{"compound": "ordered Sn0.375Si0.125Ge0.5", "space_group": "P-43m", "method": "PBEsol", "volume [Å3/atom]": 27}
{"compound": "ScSbSe2Te", "space_group": "R3m", "method": "vdW-DF-cx", "calculated minimum direct energy gap [eV]": 1.161}
{"compound": "ordered Hf0.5Zr0.5O2", "space_group": "P-4m2", "system": "biaxially strained by -3% in the (001) plane", "experimental value": "Hf0.5Zr0.5O2 (alloy, Pca21): static permittivity 36 (10 nm film, 1 kHz, zero bias, oxygen-rich (10 s ozone dose), ferroelectric, small-signal capacitance)", "method": "PBEsol", "static εr": 33}
{"compound": "CoAu2In3", "space_group": "P3m1", "method": "PBE", "remark": "doubtful", "density of states N(E) averaged over approximately EF ± 0.2 eV [states/eV per atom]": 0.630}
{"compound": "TiSiO4", "space_group": "F-43m", "method": "PBE+U", "isotropic shear modulus μ (Hill approximation) [GPa]": 24.46, "E_VRH [GPa]": 68.15, "elastic constant C11 [GPa]": 127.3, "elastic constant C12 [GPa]": 95.71, "elastic constant C44 [GPa]": 32.82}
{"compound": "Sc5In2N7", "space_group": "Immm", "system": "Immm ordered phase, 29% dissimilar pairs", "method": "PBEsol", "crystal density [g/cm³]": 5.651, "mean nearest-neighbor separation [Å]": 2.240, "lattice parameter a [Å]": 3.210, "b [Å]": 4.525, "lattice parameter c [Å]": 22.35}
{"compound": "Sc2AlBi3", "space_group": "P-6m2", "system": "cell parameters taken from Sc2AlSb3", "method": "r2SCAN", "density of states N(E) averaged over approximately EF ± 0.2 eV [states/eV per atom]": 0.258}
{"compound": "RuNiGe4", "space_group": "R-3m", "system": "-1% [11-20] uniaxial strain", "method": "r2SCAN", "density of states N(E) averaged over approximately EF ± 0.2 eV [states/eV per atom]": 0.429}
{"compound": "Sr4RhTaO8", "space_group": "C2/m", "method": "r2SCAN", "remark": "doubtful: it includes the strain energy of another functional's geometry", "heat of formation [eV per atom]": -2.8}
{"compound": "Li2CuAlAs2", "space_group": "R3m", "system": "at 5 GPa", "method": "PBEsol", "volume [Å3/atom]": 15}
{"compound": "ordered Zr0.5Ti0.5O2", "space_group": "P-4m2", "experimental value": "Zr0.5Ti0.5O2 (alloy, Pbcn): band gap 3.65 eV (diffuse reflectance at room temperature)", "method": "HSE06", "calculated energy band gap [eV]": 3.8}
{"compound": "CaF2", "space_group": "P4_2/mnm", "experimental value": "CaF2 (Fm-3m): formation enthalpy -4.215 eV/atom (298 K)", "method": "PBE+D3(BJ)", "remark": "doubtful: it includes the strain energy of another functional's geometry", "heat of formation [eV per atom]": -3.9}
{"compound": "protoenstatite (MgSiO3)", "system": "biaxially strained by -1.5% in the (010) plane", "experimental value": "unstrained MgSiO3 (Pbcn): volume 11.19 Å³/atom (diffraction)", "method": "LDA", "volume [Å3/atom]": 10}
{"compound": "KMnAs", "space_group": "P4/nmm", "experimental value": "ordered moment 4.03 μB (powder, for Mn, 14 K, neutron diffraction)", "method": "PBEsol", "isotropic shear modulus μ (Hill approximation) [GPa]": 18.71, "E_VRH [GPa]": 44.12, "largest atomic spin magnetic moment [μ_B]": 3.507, "isotropic Poisson ratio (VRH)": 0.179, "polycrystalline longitudinal sound velocity [km s⁻¹]": 3.454}
{"compound": "Li2CdSnPb2", "space_group": "R3m", "method": "PBE", "compression modulus [GPa]": 32}
{"compound": "WSeO6", "space_group": "P4mm", "method": "PBEsol", "remark": "doubtful: the gap is so narrow that the bands may be inverted", "direction-averaged hole mass mh (harmonic mean) [m₀]": 1.506}